DFT results

Ni3Zn3GaPb (space group Amm2, no. 38); GGA-PBEsol; density of states within about 0.2 eV of the Fermi level: 0.487 states/eV per atom
TaPtSe4 (space group P2/m, no. 10); r²SCAN; density of states within about 0.2 eV of the Fermi level: 0.510 states/eV per atom
W2MoPd3Si3 (space group I4mm); GGA-PBEsol; density of states within about 0.2 eV of the Fermi level: 0.852 states/eV per atom
HfTiV2Si4 (space group Pm, no. 6), sheared by +4.5% between the [100] and [010] axes; GGA-PBEsol; density of states within about 0.2 eV of the Fermi level: 0.645 states/eV per atom; energy relative to the unstrained cell: 9.816 meV/atom; shear stress: 4.893 GPa
HfNbCN (space group R3m, no. 160); rev-vdW-DF2; density of states within about 0.2 eV of the Fermi level: 0.340 states/eV per atom; mean Fermi velocity: 6.494 10⁵ m/s
La2TiCoO6 (space group Fm-3m); GGA-PBEsol; density of states within about 0.2 eV of the Fermi level: 0.223 states/eV per atom; spin polarisation near the Fermi level: 98.13 %; largest spin moment on one atom: 0.880 μB [experimental value: La2TiCoO6 (P21/c): ordered moment = 2.88 μB (for Co, 1.5 K, neutron powder diffraction)]
Sr2CeWS6 (space group P4/mmm); GGA-PBE; density of states within about 0.2 eV of the Fermi level: 0.502 states/eV per atom
Si3GeSn2 (space group Imm2), +1.6% uniaxial strain along [001]; r²SCAN (remark: doubtful: the average over energy may be far from the value at the Fermi level itself, and can even change the other way); density of states within about 0.2 eV of the Fermi level: 0.040 states/eV per atom
Y4Pd4AlBi (space group P4/m, no. 83), +3% [100] uniaxial strain; AM05; density of states within about 0.2 eV of the Fermi level: 0.604 states/eV per atom
BaZrSe3 (space group P63/mmc), on the lattice of BaZrS3; PW91; density of states within about 0.2 eV of the Fermi level: 0.260 states/eV per atom
ordered W0.8Mo0.2N (space group P-6m2, no. 187), uniaxial ε_[0001] = +3%, ε⊥ = 0; revPBE; density of states within about 0.2 eV of the Fermi level: 0.589 states/eV per atom
SbFeO2S (space group Pmm2); optB88-vdW; density of states within about 0.2 eV of the Fermi level: 0.389 states/eV per atom; spin polarisation near the Fermi level: -6.64 %; largest spin moment on one atom: 2.592 μB
NiAg2In (space group P3m1, no. 156), under 4 GPa pressure; GGA-PBEsol; density of states within about 0.2 eV of the Fermi level: 0.521 states/eV per atom; mean Fermi velocity: 5.542 10⁵ m/s
V2CN (space group P4/mmm, no. 123); DFT-LDA; density of states within about 0.2 eV of the Fermi level: 0.615 states/eV per atom; mean Fermi velocity: 4.773 10⁵ m/s
AuCuAl4 (space group I422, no. 97); r²SCAN; density of states within about 0.2 eV of the Fermi level: 0.317 states/eV per atom
PdNi3Sn4 (space group Pm, no. 6); PBEsol+SOC; density of states within about 0.2 eV of the Fermi level: 0.286 states/eV per atom